Sc2TiN3 [No. 164], double counting: following, bands: r2scan, kelvin: 600
functional: r2SCAN+DMFT at 600 K, paramagnetic
paramagnetic DMFT band gap: 0.0 eV
DFT+DMFT mass enhancement factor: 1.12
equal-time local moment from DMFT: 1.354 μ_B

As2TeSe2 [No. 14]
functional: r2SCAN+rVV10
modulus of elasticity in shear: 14 GPa
elastic modulus (E): 34 GPa

SrAuP [No. 194]
functional: r2SCAN+rVV10
computed E_gap: 0.0 eV

Mg3(BO3)F3 [No. 176]
functional: DFT (r2SCAN)
V/N: 10 Å3/atom
observed: volume = 10.41 Å³/atom (diffraction)